Computed values

[DFT-PBEsol] chalcopyrite zinc germanium arsenide, biaxial ε_∥ = -1%, (110) plane (remark: doubtful: the gap is so narrow that the bands may be inverted): electron band mass = 0.02 m_0
[DFT-r2SCAN] NiSc (Pm-3m): density = 5.498 g/cm³, average nearest-neighbor distance = 2.729 Å, a = 3.152 Å, mean Sc-site bond distance (CN = 8) = 2.729 Å [observed: a = 3.171 Å (polycrystal, X-ray diffraction)]